DFT results

Calculations on Ba₂CuO₂Cl (R-3m, rhombohedral) ((0001) in-plane biaxial strain of +2%) with GGA-PBEsol (remark: without LO-TO splitting) yield a highest phonon wavenumber at q = 0 (without LO–TO splitting) of 645 cm⁻¹.

With GGA-PBEsol, we obtain for ordered ZnS₀.₂₅Te₀.₇₅ (Pmm2, orthorhombic) a Voigt–Reuss–Hill shear modulus of 25.81 GPa, an E_VRH of 67.01 GPa, a Poisson's ratio (Voigt–Reuss–Hill average) of 0.298, a vL (polycrystal) of 4.043 km s⁻¹ and a polycrystalline transverse sound velocity of 2.167 km s⁻¹.

With GFN1-xTB (tight binding), we obtain for NbMo₃S₈ (P-6m2, hexagonal) (remark: doubtful: it relaxed to a cell whose proportions differ from the given one's by over 8%) a mean atomic volume of 17 Å³/atom.

Calculations on CsRbSn₂I₆ (P4/mmm, tetragonal) (at 2 gigapascals) with PET-MAD-S 1.6 (machine-learned potential) yield a mean atomic volume of 43 Å³/atom.

With GGA-PBE, we obtain for ZnTe (P63mc) a mean atomic volume of 30 Å³/atom. Experimentally, ZnTe (F-43m) has a volume of 28.22 Å³/atom (diffraction).

Calculations on ordered Sc₀.₇₅In₀.₂₅N (R-3m, rhombohedral) (uniaxial strain ε = -0.75% along [1-100]) with WC yield a mean atomic volume of 12 Å³/atom.

Calculations on NiAuSn8 (C222) (+4.5% uniaxial strain along [001], other dimensions held) with GGA-PBE (remark: doubtful) yield an E_strained − E_unstrained of 14.22 meV per atom.

Calculations on InGa₂AlAs₄ (Cm, monoclinic) with LAK (remark: doubtful: it includes the strain energy of another functional's geometry) yield a heat of formation of -0.4 eV atom⁻¹.

With GFN1-xTB (tight binding), we obtain for wurtzite GaP (P63mc) (+3% biaxial strain in the (11-20) plane) (remark: without LO-TO splitting) a highest phonon wavenumber at q = 0 (without LO–TO splitting) of 294 cm⁻¹. As measured, unstrained GaP (zincblende, F-43m) has a highest zone-centre phonon of 365 cm⁻¹ (quoted experimental phonon frequency).

Calculations on Co2PtNiSi4 (Pm) (-1% biaxial strain in the (001) plane) with GGA-PBEsol yield a distance from Pt to its farthest first-shell neighbor of 2.820 angstrom and a strain perpendicular to the (001) plane of 0.929 %.

With GGA-PBEsol, we obtain for Fe₉PtPdNi (Amm2, orthorhombic) (under biaxial strain of -4.5% in the (100) plane, other dimensions fixed) a mean nearest-neighbor separation of 2.394 angstrom, a minimum first-shell distance around Fe of 2.357 angstrom and a distance from Fe to its farthest first-shell neighbor of 2.554 angstrom.

With GGA-PBE, we obtain for In₄Ga₃BN₈ (Pm, monoclinic) a calculated Eg (direct) of 0.365 eV.

Calculations on PtNi₃Si₄ (R3, rhombohedral) with PET-MAD-S 1.6 (machine-learned potential) yield a mean atomic volume of 12 Å³/atom.

With r²SCAN, we obtain for Na₂ZnSiO₄ (Pc, monoclinic) ((001) in-plane biaxial strain of +1.2%) an E_strained − E_unstrained of 0.785 meV per atom and a mean in-plane stress σ∥ (positive = tensile) of 0.868 GPa.

With revPBE, we obtain for Cs₂LiPb₃I₉ (P-3m1, trigonal) (remark: doubtful: it includes the strain energy of another functional's geometry) a heat of formation of -0.9 eV atom⁻¹.

Calculations on Hg₂ZnSe₃ (C2, monoclinic) with GW (G0W0@PBE) yield a calculated energy band gap of 1.3 eV.